Rb2AgP in Cmcm by hybrid DFT (HSE06) -> volume 31.9 Å³/atom
CdVO3Cl in C2/m, #12 by r2SCAN+rVV10 -> shear modulus 37 GPa, Young's modulus 97 GPa
CaAl2Si2-type BaMg2As2 by DFT (r2SCAN) -> magnetic moment 0.00 μB/atom
TlSbO3 in Pbcm, #57 by r2SCAN+rVV10 -> formation energy -1.15 eV/atom
Rb2PdSe4 (rubidium palladium selenide) in C2/m, #12 by r2SCAN+rVV10 -> volume 30.3 Å³/atom
HClO in I-4 by r2SCAN+D4 -> magnetic moment 0.00 μB/atom
Na5Co2F12 in P-1 by r2SCAN+U -> volume 12.6 Å³/atom
Sr3Si2O7 in I4/mmm by DFT-PBE -> formation energy -2.74 eV/atom
Pb2Fe2O5 (lead iron oxide) in I-4m2, #119 by PBE+U -> formation energy -1.50 eV/atom
RaMn(CO3)F2 in P6_3/m, #176 by DFT (r2SCAN) -> magnetic moment 0.00 μB/atom
VTcCl6 (vanadium technetium chloride) in P-1, #2 by r2SCAN+U -> magnetic moment 0.00 μB/atom
LiNiMn2F7 (lithium nickel manganese fluoride) in P-1, #2 by hybrid DFT (HSE06) -> calculated band gap 4.74 eV
NaCu2InI6 (sodium copper indium iodide) in C2, #5 by r2SCAN+rVV10 -> density 5.18 g/cm³, energy above competing phases 41 meV/atom, cohesive energy 2.63 eV/atom
Tl3Cr(O2)4 in I-42m, #121 by r2SCAN+U -> density 7.04 g/cm³, energy above competing phases 333 meV/atom
AgFeO2 in Pna21, transition: Néel by r2SCAN+U fit to orders -> Curie-Weiss temperature by the fit to orders -1144 K, magnon bandwidth by the fit to orders 112 meV, magnon speed by the fit to orders 35.5 km/s [measured: AgFeO2 (P63/mmc): Curie-Weiss temperature -122 K (from the magnetic susceptibility, on a powder)]
NiMnMoO6 (nickel manganese molybdenum oxide) in P312, #149 by r2SCAN+U -> calculated least direct gap 2.02 eV